Computed values

| crystal | space group | case | measured | theory | remark | result |
|---|---|---|---|---|---|---|
| tetragonal Ir8Co | No. 139 | - | - | DFT-r2SCAN | - | density of states within about 0.2 eV of the Fermi level 0.961 states/eV per atom; shear modulus (Hill average) 224.7 GPa; Young's modulus (Hill average) 559.6 GPa; elastic constant C11 688.3 GPa; elastic constant C12 165.8 GPa; elastic constant C13 245.0 GPa |
| monoclinic ordered In0.6Al0.4P | No. 12 | (100) surface, 16.2 Å slab | - | DFT-r2SCAN | doubtful | density of states within about 0.2 eV of the Fermi level 0.243 states/eV per atom |
| CaRuAsF | P4/nmm | (101) surface, 10.8 Å film | - | AM05 | - | density of states within about 0.2 eV of the Fermi level 0.314 states/eV per atom |
| tetragonal BaPdZnSb2 | No. 129 | - | - | DFT-HSE06 | - | density of states within about 0.2 eV of the Fermi level 0.271 states/eV per atom |
| ScAs | - | (001) surface slab, roughly 14 Å in thickness, outermost Sc sites occupied by Lu | - | r²SCAN+SOC | - | density of states within about 0.2 eV of the Fermi level 0.103 states/eV per atom |
| hexagonal Ti4SiC2S | No. 187 | - | - | DFT-r2SCAN | - | density of states within about 0.2 eV of the Fermi level 0.363 states/eV per atom |
| orthorhombic UReB4 | No. 65 | (010) surface, 13.9 Å slab | - | HSEsol | - | density of states within about 0.2 eV of the Fermi level 0.340 states/eV per atom |
| rhombohedral ordered YTe0.5S0.5 | No. 160 | - | - | DFT-r2SCAN | - | density of states within about 0.2 eV of the Fermi level 0.175 states/eV per atom; mean Fermi velocity 3.237 10⁵ m/s |
| Hf2VC3 | I4/mmm | - | - | DFT-HSE06 | - | density of states within about 0.2 eV of the Fermi level 0.274 states/eV per atom |
| tetragonal ScNbSi | No. 129 | (100) surface, 9.6 Å slab | - | DFT (LDA) | - | density of states within about 0.2 eV of the Fermi level 1.152 states/eV per atom |
| Zr6CuAs2 | - | (10-10) surface slab, approximately 13 Å thick, indexed in the ordered unit cell, with Ti on the outermost Zr sites | - | DFT-r2SCAN | - | density of states within about 0.2 eV of the Fermi level 0.756 states/eV per atom; spin polarisation near the Fermi level 10.21 %; largest spin moment on one atom 1.370 μB |
| cubic ScNiSn | No. 216 | (110) surface, 8.6 Å slab | - | mBEEF | - | density of states within about 0.2 eV of the Fermi level 0.666 states/eV per atom |
| tetragonal TaPd5Al4 | No. 123 | (110) surface, 4.2 Å slab | - | DFT-r2SCAN | doubtful | density of states within about 0.2 eV of the Fermi level 0.423 states/eV per atom |
| Ta2RuFe3 | P63/mmc | (10-10) surface, 12.4 Å film | - | HSE12 | - | density of states within about 0.2 eV of the Fermi level 0.386 states/eV per atom; spin polarisation near the Fermi level 15.66 %; largest spin moment on one atom 3.514 μB |
| tetragonal NbNi2Si2 | No. 139 | (100) surface, 7.2 Å slab | - | DFT (LDA) | - | density of states within about 0.2 eV of the Fermi level 0.804 states/eV per atom |
| Au8Ge | I4/mmm | (110) surface, 12.3 Å film | - | EV93 | - | density of states within about 0.2 eV of the Fermi level 0.291 states/eV per atom |
| hexagonal MnFe | No. 187 | (11-20) surface, 6.1 Å slab | - | DFT-PBEsol | doubtful | density of states within about 0.2 eV of the Fermi level 1.263 states/eV per atom; spin polarisation near the Fermi level 7.46 %; largest spin moment on one atom 2.874 μB |
| Ga | - | (010) surface slab, roughly 12 Å in thickness, outermost Ga sites occupied by In | - | DFT-PBEsol | doubtful | density of states within about 0.2 eV of the Fermi level 0.409 states/eV per atom |
| HfW2TiO8 | Immm | (001) surface, 3.4 Å film | - | DFT-PBEsol | - | density of states within about 0.2 eV of the Fermi level 0.632 states/eV per atom |
| orthorhombic ScZrZn3 | No. 63 | - | - | DFT-r2SCAN | - | density of states within about 0.2 eV of the Fermi level 0.740 states/eV per atom |
| orthorhombic Ru3B | No. 63 | (110) surface, 8.0 Å slab | - | DFT-r2SCAN | - | density of states within about 0.2 eV of the Fermi level 1.036 states/eV per atom |
| SnTiNb2S8 | C2 | sheet, 1 layer | - | DFT (LDA) | - | density of states within about 0.2 eV of the Fermi level 0.410 states/eV per atom |
| La2Fe2O3S2 | I4/mmm | - | ordered moment = 3.3 μB (anti-Sr2MnO2Mn2Sb2 type, tetragonal, for Fe, 1.8 K, neutron powder diffraction) | DFT-PBEsol | - | density of states within about 0.2 eV of the Fermi level 0.536 states/eV per atom; spin polarisation near the Fermi level -17.35 %; largest spin moment on one atom 2.831 μB |
| orthorhombic Ti2RuNiGe2 | No. 31 | (100) surface, 7.6 Å slab | - | DFT-PBEsol | - | density of states within about 0.2 eV of the Fermi level 0.870 states/eV per atom |
| LiPdH | P4/mmm | (110) surface, 21.4 Å film | - | DFT-PBEsol | - | density of states within about 0.2 eV of the Fermi level 0.145 states/eV per atom |
| AgCu3Al2 | P3m1 | (11-20) surface, 8.2 Å film | - | DFT-PBEsol | - | density of states within about 0.2 eV of the Fermi level 0.328 states/eV per atom |
| Cu3Au-type PtNi3 | - | (311) surface, 6.5 Å slab | - | DFT-PBEsol | - | density of states within about 0.2 eV of the Fermi level 1.605 states/eV per atom; spin polarisation near the Fermi level -69.37 %; largest spin moment on one atom 0.828 μB |
| rhombohedral Y3C2 | No. 166 | - | - | DFT-r2SCAN | - | density of states within about 0.2 eV of the Fermi level 0.262 states/eV per atom |
| Pt3Au | Pmmm | (110) surface, 4.6 Å film | - | DFT-r2SCAN | doubtful | density of states within about 0.2 eV of the Fermi level 1.551 states/eV per atom |
| VWTaC3 | P3m1 | (11-20) surface, 6.1 Å film | - | DFT-PBEsol | - | density of states within about 0.2 eV of the Fermi level 0.567 states/eV per atom |
| TiRuRhAl | F-43m | (110) surface, 8.5 Å film | - | DFT-r2SCAN | - | density of states within about 0.2 eV of the Fermi level 0.465 states/eV per atom |
| Mg3ZnAl3 | P63/m | (10-10) surface, 13.7 Å film | - | DFT-PBEsol | - | density of states within about 0.2 eV of the Fermi level 0.382 states/eV per atom |